First-principles data

Calculations on Ge9C (Cm) ((010) plane strained biaxially by +3%) with PET-MAD-S 1.6 (machine-learned potential) yield a volume of 21.2 Å³/atom.

Calculations on nickel monoselenide (P42/mmc) (uniaxial strain ∥ [001]: -1.5%) with PBEsol yield a volume of 18.1 Å³/atom. In the lab, unstrained NiSe (P63/mmc) shows a volume of 15.51 Å³/atom (diffraction).

Calculations on MnP-type palladium monogermanide (uniaxial strain ∥ [100]: +1%) with PBE yield a volume of 16.6 Å³/atom. Experimentally, unstrained PdGe (Pnma) has a volume of 15.75 Å³/atom (diffraction).

With PET-OMat-S+D3(BJ) (machine-learned potential), we obtain for B2 caesium fluoride a volume of 24.4 Å³/atom. As measured, CsF (Fm-3m) has a volume of 27.11 Å³/atom (diffraction).

Calculations on L12 Ni3Fe ((001) plane strained biaxially by +2%) with EAM (force field) yield a volume of 10.5 Å³/atom. As measured, unstrained Ni3Fe (Pm-3m) has a volume of 11.14 Å³/atom (diffraction).

Calculations on Pr2Pd2NiGe5 (Ibam) with PBE yield a volume of 19.0 Å³/atom.

Calculations on KScHf2O6 (Amm2) (under an applied pressure of 8 GPa) with MACE-MPA-0 (machine-learned potential) yield a volume of 13.3 Å³/atom.

Calculations on A15 trichromium silicide ((110) plane strained biaxially by +1%) with PET-OMat-S (machine-learned potential) yield a volume of 11.7 Å³/atom. Experimentally, unstrained Cr3Si (Pm-3n) has a volume of 11.81 Å³/atom (diffraction).